According to SOGGA, Sc₃GaO (scandium gallium oxide) [No. 194] has a formation enthalpy of -1.54 eV atom⁻¹. At the r2SCAN meta-GGA level, intermetallic CrRh₅ [No. 65] (remark: without LO-TO splitting) shows an ω_max(Γ) of 254 1/cm. At the r2SCAN meta-GGA level, B19 TiAu ((100) plane strained biaxially by -3%) shows an a of 4.702 angstrom, a unit-cell parameter b of 2.873 angstrom, a lattice parameter c of 4.793 angstrom, a mass density of 12.56 g/cm3, an average distance from each atom to its closest neighbor of 2.778 angstrom and a min. Ti–1NN distance of 2.778 angstrom. Experimentally, TiAu (orthorhombic Pmma) has a = 4.622, b = 2.914, c = 4.897 Å (5 K, neutron powder diffraction, on the paper's own axes). At the DFT (PBEsol) level, Hf₂CN₄ [No. 164] (remark: without LO-TO splitting) shows an ω_max(Γ) of 2111 1/cm.